CdSiCl6 [R-3, #148]
functional: r2SCAN meta-GGA
Debye temperature from elastic wave velocities: 280.9 K

Ga4AlP5 [R3m], +0.8% biaxial strain in the (0001) plane
functional: r2SCAN meta-GGA
mean atomic volume: 20.5 Å³ per atom

Al6Zn6Y2Gd [Fmmm, #69]
functional: HISS
density of electronic states g(E) within roughly 0.4 eV on either side of the Fermi level: 0.214 states/eV per atom
spin polarization near EF: -2.94 %
largest atomic spin magnetic moment: 7.122 Bohr magnetons

Cu2HgGeSe2Te2 [C2]
functional: r2SCAN meta-GGA
density of electronic states g(E) within roughly 0.2 eV on either side of the Fermi level: 0.032 states/eV per atom

Sb2Te3 [P-3m1], +3% uniaxial strain along [1-100]
functional: SCAN+rVV10
strain energy: 5.142 meV per atom
σ (uniaxial, tension positive): 1.636 GPa

BeHg2Zn2S5 [C2221]
functional: r2SCAN meta-GGA
mean atomic volume: 20.7 Å³ per atom

1T-PtS2 [P-3m1], +1% biaxial strain in the (10-10) plane
functional: r2SCAN+D3(BJ)
mean atomic volume: 18.8 Å³ per atom
experiment: unstrained PtS2 (P-3m1): volume = 18.26 Å³/atom (diffraction)

AlN [F-43m]
functional: r2SCAN meta-GGA
mean atomic volume: 10.4 Å³ per atom
experiment: AlN (P63mc): volume = 10.43 Å³/atom (diffraction)

Al3ScP4S12Se4 [P1, #1]
functional: DFT (PBEsol)
absorption edge at α = 10 μm⁻¹: 2.656 eV
reflectance (589 nm): 26.29 %
refractive index at 589 nm: 3.100
imaginary part of the refractive index at 589 nm: 0.118
refractive index at 193 nm: 2.038
imaginary part of the refractive index at 193 nm: 1.742

ordered Zn4Al0.5Ga0.5 [C2/m, #12], -1.5% biaxial strain in the (001) plane
functional: DFT (PBEsol)
remark: doubtful
strain energy: 2.791 meV per atom

trigonal elemental selenium
functional: MACE-MPA-0+D3(BJ) (machine-learned potential)
elastic constant C44: 10.40 GPa
Poisson's ratio (Voigt–Reuss–Hill average): 0.343
experiment: C44 = 18.3 GPa (single crystal), Poisson's ratio = 0.27

CuF2 [P42/mnm]
functional: PBEsol+DMFT
remark: not the ground state
highest long-lived on-site d-electron moment in the paramagnetic (PM) phase: 0.968 Bohr magnetons
largest instantaneous d-shell moment m_inst: 0.986 Bohr magnetons

AuLuO2 [R-3m, #166]
functional: DFT-LDA
hole effective mass (harmonic mean over directions): 0.425 m₀

ZnNa2SiS4 [Pc, #7]
functional: r2SCAN meta-GGA
formation energy per atom: -1.13 eV atom⁻¹

scrutinyite (plumbic oxide)
functional: DFT (PBEsol)
formation energy per atom: -0.91 eV atom⁻¹
experiment: formation enthalpy = -265.95 kJ/mol (α (columbite type))

NbWPtCu [Pmm2], at 16 GPa
functional: DFT (PBEsol)
density of electronic states g(E) within roughly 0.2 eV on either side of the Fermi level: 0.658 states/eV per atom
mean magnitude of the group velocity on the Fermi surface: 4.031 10⁵ m/s

W5Mo4 [C2/m, #12], -2% biaxial strain in the (001) plane
functional: EAM (force field)
strain energy: 21.27 meV per atom
mean biaxial stress (tension positive): -10.89 GPa

Mn3N2 (trimanganese dinitride) [I4/mmm, #139], +1% biaxial strain in the (001) plane
functional: OFR2
remark: not the ground state
net magnetic moment μ: 1.40 Bohr magnetons per atom

Ru6CoNi3 [P4mm], -3.6% biaxial strain in the (001) plane, other dimensions held
functional: DFT (PBEsol)
remark: doubtful
net magnetic moment μ: 0.07 Bohr magnetons per atom

C16H6S6 [C2/c, #15]
functional: r2SCAN+D3(BJ)-ATM
average electron effective mass: 3.11 m₀

PtNiMg4S8 [C2/m, #12], -0.8% uniaxial strain along [100]
functional: PBEsol+DMFT
highest long-lived on-site d-electron moment in the paramagnetic (PM) phase: 0.149 Bohr magnetons
largest instantaneous d-shell moment m_inst: 1.135 Bohr magnetons
quasiparticle mass enhancement factor m*/mb: 1.099

Cu2AlGaSSe3 [P1]
functional: M06-HF
calculated band gap Eg: 7.59 eV

W2ZrS8 [P-3m1, #164]
functional: r2SCAN+D3(BJ)
remark: doubtful
average electron effective mass: 0.81 m₀

SnLa2SrO6 [R-3, #148]
functional: SG4
Debye temperature from elastic wave velocities: 369.0 K